First-principles data

| Compound | Symmetry | Case | Method | Remark | Result | experimental value |
|---|---|---|---|---|---|---|
| ordered Ga0.5Al0.5P | I-42d | (001) in-plane biaxial strain of +1.5% | GFN1-xTB (tight binding) | - | energy relative to the unstrained cell 3.084 meV/atom; mean in-plane stress, positive in tension 1.479 GPa | - |
| CsRbLi4Br6 | C2/m | - | PET-MAD-S 1.6 (machine-learned potential) | without LO-TO splitting | highest zone-center phonon 331 cm-1 | - |
| In6P3As2Sb | Pmm2 | - | EV93 | - | hole mass (harmonic mean over directions) 0.113 m_e | - |
| Ca2AuNi2 | Immm | lattice parameters set to Ca2RhNi2 values | r²SCAN | - | calculated band gap 0.00 eV | - |
| La4Ni3PtBi4 | P-43m | - | revTPSS | doubtful: it includes the strain energy of another functional's geometry | formation energy -0.73 eV/atom | - |
| platinum(IV) sulfide | P63mc | - | LDA | - | volume 17.9 Å³/atom | PtS2 (P-3m1): volume = 18.26 Å³/atom (diffraction) |
| Hg3Se2Te | Imm2 | - | GGA-PBEsol | without LO-TO splitting | highest zone-center phonon 172 cm-1 | - |
| ordered InP0.25As0.5Sb0.25 | P-42m | - | GGA-PBEsol | - | elastic constant C44 32.58 GPa; Poisson's ratio (Hill average) 0.300; Vickers hardness (empirical estimate) 3.748 GPa; longitudinal speed of sound in a polycrystal 3.995 km/s; transverse speed of sound in a polycrystal 2.135 km/s; elastic Debye temperature 231.0 K | - |
| MnIr2 | Cmmm | - | SevenNet-l3i5 (machine-learned potential) | - | lowest optical phonon at the zone centre (negative if imaginary) 90.52 cm⁻¹ | - |
| magnesite (magnesium carbonate) | - | under 10 GPa pressure | HSE06+BSE | - | binding energy of the lowest direct exciton 3.238 eV; energy of the lowest bright exciton 5.825 eV; refractive index at 589 nm with excitons 1.719 | MgCO3 (magnesite, R-3c) at ambient pressure: refractive index = 1.65 (at 589 nm, mean of the principal indices) |
| KC2N2Br | C2/m | - | TASK | - | calculated smallest direct gap 6.614 eV | - |
| LaPtAs | P63/mmc | - | mBEEF | doubtful | density of states within about 0.2 eV of the Fermi level 0.303 states/eV per atom | - |
| AgCdSbO4 | I-4 | - | r²SCAN | - | formation energy -0.97 eV/atom | - |
| zinc-blende indium(III) nitride | - | (001) in-plane biaxial strain of +2.4% | GGA-PBEsol | without LO-TO splitting | highest zone-center phonon 448 cm-1 | InN (F-43m): highest zone-centre phonon = 457 cm⁻¹ (film, Raman scattering) |
| beryllium | P63/mmc | - | revTPSS | - | volume 7.9 Å³/atom | volume = 8.11 Å³/atom (diffraction) |
| BSiPN4 | R3 | - | MACE-MPA-0 (machine-learned potential) | - | shear modulus (Hill average) 63.39 GPa; Young's modulus (Hill average) 167.8 GPa; elastic constant C11 327.5 GPa; elastic constant C12 114.5 GPa; elastic constant C13 72.46 GPa; elastic constant C33 268.9 GPa | - |
| FeNi5 | P4/mmm | - | MACE-MPA-0 (machine-learned potential) | - | volume 11.1 Å³/atom | - |
| Gd2AsN | P4/mmm | - | GGA-PBEsol | - | transverse speed of sound in a polycrystal 2.897 km/s; elastic Debye temperature 351.4 K | - |
| CsSrP | P4/nmm | - | r²SCAN | doubtful: two programs disagree under PBEsol | mean lattice thermal conductivity at 300 K 1.331 W/(m K); lattice thermal conductivity across the c axis at 300 K 1.648 W/(m K); lattice thermal conductivity along the c axis at 300 K 0.697 W/(m K); mean lattice thermal conductivity at 300 K with a single isotope of each element 1.334 W/(m K) | - |
| Pb3Hf2O7 | I4/mmm | on the lattice of Ba3Hf2O7 | HSE | without LO-TO splitting | highest zone-center phonon 629 cm-1 | - |
| MgAu2Al | P4/mmm | - | GGA-PBEsol | - | elastic constant C13 105.5 GPa; elastic constant C33 129.7 GPa; elastic constant C44 51.36 GPa; Poisson's ratio (Hill average) 0.375; longitudinal speed of sound in a polycrystal 3.745 km/s; transverse speed of sound in a polycrystal 1.674 km/s | - |
| tritin tetraoxide | P21/c | (100) in-plane biaxial strain of +1.2% | rVV10 | - | volume 17.5 Å³/atom | - |
| Ag10InSn | C2/m | - | r²SCAN | - | lowest optical phonon at the zone centre (negative if imaginary) 50.42 cm⁻¹ | - |
| GeSi6C | R3m | - | r2SCAN+SOC | - | density of states within about 0.2 eV of the Fermi level 0.037 states/eV per atom | - |